Computed values

PET-MAD-S 1.6 (machine-learned potential) run on Ba₄SrZr₅O₁₅ [Cmmm, #65], (001) in-plane biaxial strain of +0.75% finished: atomic volume = 15 Å3/atom
SevenNet-0 (machine-learned potential) run on YTaO₄ [I4₁md, #109] finished: G_Hill = 61.28 GPa, isotropic Young's modulus in the Voigt–Reuss–Hill (VRH) scheme = 164.2 GPa, elastic stiffness coefficient c11 = 344.0 GPa, elastic stiffness coefficient c12 = 16.02 GPa, elastic stiffness coefficient c13 = 120.2 GPa, elastic stiffness coefficient c33 = 357.6 GPa; vs measured: YTaO4 (P2/c): Young's modulus = 182 GPa (film, nanoindentation)